First-principles data

With PET-OMat-S (machine-learned potential), we obtain for Cd2Ge2AsP3 in C2 (uniaxially strained by -1% along [100]) (remark: without LO-TO splitting) a highest Γ-point phonon frequency of 360 cm-1.

With M06-SX, we obtain for In2Ga2P3Sb in Cmm2 a calculated E_g^dir of 0.786 eV.

Calculations on Sn2S2SeTe in P3m1 with rVV10 yield a second-order elastic constant C33 of 34.19 GPa, a second-order elastic constant C44 of 9.70 GPa and an isotropic Poisson ratio (VRH) of 0.323.

Calculations on Zr2AuZn in I4/mmm with DFT (LDA) yield an electronic density of states near the Fermi level (within about 0.2 eV) of 0.819 states/eV per atom and a ⟨v_F⟩ of 5.136 10⁵ m/s.

Calculations on cooperite (PtS) (uniaxially strained by -1% along [100]) with DFT (LDA) yield a volume of 17.9 A^3/atom. In the lab, unstrained PtS (P42/mmc) shows a volume of 18.36 Å³/atom (diffraction).

With HISS, we obtain for ZrNb2ReS8 in P3m1 (+1.6% biaxial strain parallel to (0001), zero out-of-plane strain) a calculated energy gap of 0.00 eV.

Calculations on Rb4SnGe3Sb2Bi2 in Cm with DFT-PBEsol yield a ρ of 5.237 g/cm³, a nearest-neighbor distance averaged over all atoms of 3.056 angstrom, a unit-cell parameter a of 27.77 angstrom, a length of lattice vector b of 4.293 angstrom, a lattice constant c of 7.394 angstrom and an angle β between the conventional lattice vectors a and c of 105.4 degrees.

With PBEsol+DMFT, we obtain for Sc2NiAl in Pmm2 a long-time d-shell moment in the paramagnet (maximum over sites) of 0.057 Bohr magnetons, an instantaneous d-shell moment (maximum over sites) of 1.034 Bohr magnetons and a quasiparticle mass enhancement of 1.110.

With HISS, we obtain for BaSrAgBi in F-43m (+4.5% biaxial strain in the (111) plane, other dimensions held) a calculated energy gap of 0.27 eV.

With SevenNet-0 (machine-learned potential), we obtain for MgIn2SeS3 in P1 (+1.2% uniaxial strain along [100]) an energy relative to the unstrained structure of 0.272 meV atom⁻¹ and a uniaxial stress (tension positive) of 0.272 GPa.

Calculations on CaPdNiP2 in I-4m2 with r2SCAN+SOC yield a volume of 15.4 A^3/atom.

With HSE12s, we obtain for Sc3Se2S in Immm (uniaxially strained by +2% along [001]) a volume of 19.4 A^3/atom.

With DFT-PBEsol, we obtain for RbLiCl2 in P4/nmm (remark: doubtful: the cell is unstable against strain in DFT) a second-order elastic constant C11 of 26.77 GPa, a second-order elastic constant C12 of 34.59 GPa, a second-order elastic constant C13 of 5.89 GPa, a second-order elastic constant C33 of 39.86 GPa and a second-order elastic constant C44 of 6.23 GPa.

Calculations on Si5CGe4 in I-4m2 (at 6 GPa) with r2SCAN+SOC yield a volume of 17.7 A^3/atom.

Calculations on Ca3MgO4 in Cmmm (-0.8% uniaxial strain along [001]) with BEEF-vdW yield a volume of 13.2 A^3/atom.

With DFT-r2SCAN, we obtain for Sr2ZnCd3Ge2Si2 in C2 an electronic density of states near the Fermi level (within about 0.2 eV) of 0.207 states/eV per atom.